| Compound | Space group | System | Method | Remark | Result | measured |
|---|---|---|---|---|---|---|
| chalcopyrite AgGaS$_{2}$ | I$\bar{4}$2d | -1% biaxial strain in the (001) plane | PBE | - | hole mass (harmonic mean over directions) 0.390 m_e; energy relative to the unstrained cell 0.945 meV/atom; mean in-plane stress, positive in tension -0.632 GPa | - |
| orthorhombic FeCo$_{5}$Pt$_{6}$ | Cmmm | +1.5% biaxial strain in the (001) plane | EAM (force field) | - | energy relative to the unstrained cell 5.555 meV/atom; mean in-plane stress, positive in tension 4.644 GPa | - |
| Co2NI | P-4m2 | - | PBEsol | - | density 7.053 g/cm³; mean distance to the nearest neighbour 2.014 Å; lattice constant a 3.247 Å; lattice constant c 5.777 Å; mean distance from the I site to its 4 nearest neighbours 2.675 Å | - |
| zinc blende ZnSe | F$\bar{4}$3m | - | GW (G0W0@PBE) | - | theoretical band gap 2.1 eV | band gap 2.67 eV (zincblende) |
| tetragonal LaBiAl$_{2}$O$_{6}$ | P4$_{2}$/mcm | - | LDA | - | hole mass (harmonic mean over directions) 1.210 m_e; energy relative to the I-42m order 2.729 meV/atom | - |
| orthorhombic Ta$_{3}$Al$_{5}$ | Pmmm | +1% biaxial strain in the (001) plane | PBE | - | longest distance from Al to its first shell of neighbours 3.008 Å; strain normal to the (001) plane -0.926 % | - |
| tetragonal MgCdZn$_{2}$O$_{4}$ | P4mm | - | LDA | - | formation energy -1.8 eV per atom | - |
| monoclinic W$_{2}$MoS$_{6}$ | Cm | - | PBE+D3(BJ) | - | lattice constant a 12.17 Å; lattice constant b 3.156 Å; lattice constant c 9.452 Å; density 6.994 g/cm³; mean distance to the nearest neighbour 2.403 Å; β of the conventional cell 120.9 ° | - |
| trigonal Sc$_{2}$GaAlN$_{4}$ | P3m1 | -2% biaxial strain in the (0001) plane | PBEsol | - | strain normal to the (0001) plane 2.050 % | - |
| TlSe-type KInS$_{2}$ | - | - | WC | - | volume 25 Å³ per atom | KInS2 (C2/c): volume 27.91 Å³/atom (diffraction) |
| w-BN | P63mc | -1.2% uniaxial strain along [1-100] | GFN1-xTB (tight binding) | - | hole mass (harmonic mean over directions) 0.985 m_e; energy relative to the unstrained cell 2.350 meV/atom; uniaxial stress, positive in tension -10.69 GPa | - |
| β-Sn3N4 | P63/m | - | PBE | doubtful | elastic constant C44 33.42 GPa; Poisson's ratio (Hill average) 0.353; Vickers hardness (empirical estimate) 5.204 GPa; longitudinal speed of sound in a polycrystal 5.165 km/s; transverse speed of sound in a polycrystal 2.460 km/s; elastic Debye temperature 319.3 K | Sn3N4 (γ, spinel, Fd-3m): Vickers hardness 11 GPa |
| orthorhombic ZrTiNbN$_{3}$ | Imm2 | -1.6% biaxial strain in the (001) plane | PBEsol | - | volume 10 Å³ per atom | - |
| cubic VFe$_{2}$Al | Fm$\bar{3}$m | +1% biaxial strain in the (110) plane | PBE | - | theoretical band gap 0.0 eV | - |
| tetragonal In$_{2}$PSb | P$\bar{4}$m2 | - | vdW-DF-cx | - | bulk modulus 50 GPa | - |
| spinel CdCr$_{2}$Se$_{4}$ | - | - | PBE | - | lattice constant a 10.87 Å; density 5.511 g/cm³; mean distance to the nearest neighbour 2.571 Å | a = 10.755 Å (spinel), density 5.702 g/cm³ (spinel, X-ray density) |